Calculated properties

ScFeLa2O6 (space group P4/mmm) (at 10 GPa) was studied in AM05 (remark: doubtful), where its largest local spin magnetic moment μ_spin equals 2.118 μB.
Within WC, MnMgO2 (space group P3m1) (remark: not the ground state) is found to have a largest local spin magnetic moment μ_spin of 3.918 μB.
NiMnCl2I2 (space group Cm) was studied in LDA, where its largest local spin magnetic moment μ_spin equals 4.350 μB.
Within PBE+U, CoSr2B2O6 (space group P21/c) is found to have a largest local spin magnetic moment μ_spin of 2.680 μB.
Sr2NiMoO6 (space group Fm-3m) (at 4.5 GPa) was studied in PBEsol, where its largest local spin magnetic moment μ_spin equals 1.592 μB. Measurements on Sr2NiMoO6 (I4/m) find an ordered moment of 1.88 μB (for Ni, at 20 K, by neutron diffraction, on a powder).
Within HSE06, MnBaSb2 (space group I4/mmm) (-1.5% uniaxial strain along [110]) is found to have a largest local spin magnetic moment μ_spin of 4.332 μB. Experimentally, MnBaSb2 (I4/mmm) has an ordered moment of 3.95 μB (for Mn, at 4 K, by neutron diffraction, on a single crystal).
CoAgNa4O4 (space group Pmn21) was studied in PBE+U, where its largest local spin magnetic moment μ_spin equals 2.930 μB.
Ti2GdF11 (space group Ibam) was studied in PBE+U, where its largest local spin magnetic moment μ_spin equals 6.830 μB.
Within PBE+U, LiTi2MnF10 (space group Fdd2) is found to have a largest local spin magnetic moment μ_spin of 4.670 μB.
CaAlMn2Bi4 (space group Pmm2) (on the lattice of CaMgMn2Bi4) was studied in PBEsol, where its largest local spin magnetic moment μ_spin equals 3.193 μB.
Within PBE+U, InV2O5 (space group Pmmn) is found to have a largest local spin magnetic moment μ_spin of 1.550 μB.
Within HSEsol, VTiNbTaO8 (space group Cm) is found to have a largest local spin magnetic moment μ_spin of 1.421 μB.
Within PBE+U, ordered Sr0.75Ca0.25FeO2 (space group Pmmm) is found to have a largest local spin magnetic moment μ_spin of 3.700 μB.
Within PBE+U, FeLi2CsO3 (space group Pmmn) is found to have a largest local spin magnetic moment μ_spin of 4.140 μB.
Within r2SCAN, Sr2CrTeO6 (space group P-1) is found to have a largest local spin magnetic moment μ_spin of 3.510 μB.
Within WC, MnCdTe2 (space group Cm) is found to have a largest local spin magnetic moment μ_spin of 4.016 μB.
Within r2SCAN, Ni2SeO4 (space group P4122) is found to have a largest local spin magnetic moment μ_spin of 1.610 μB.
Within PBE, TiFeO3 (space group R3c) (remark: not the ground state) is found to have a largest local spin magnetic moment μ_spin of 3.627 μB. Experimentally, TiFeO3 (ilmenite, R-3) has an ordered moment of 4 μB (for Fe).
PbVO4 (space group Cmmm) (on the lattice of VSnO4) was studied in LAK, where its largest local spin magnetic moment μ_spin equals 0.980 μB.
Within PBE, Sn9Ga4Mn4Ca7 (space group P4/m) is found to have a largest local spin magnetic moment μ_spin of 2.960 μB.
A sheet of MnBi2Te4 was studied in PBEsol, where its largest local spin magnetic moment μ_spin equals 4.049 μB.
Within PBE+U, NiNa4O3 (space group Cc) is found to have a largest local spin magnetic moment μ_spin of 1.630 μB.
VAlO2Se2 (space group P-6m2) (at 2 GPa) was studied in LDA, where its largest local spin magnetic moment μ_spin equals 0.362 μB.
Within PBE, Co4YC (space group P6/mmm) is found to have a largest local spin magnetic moment μ_spin of 1.640 μB.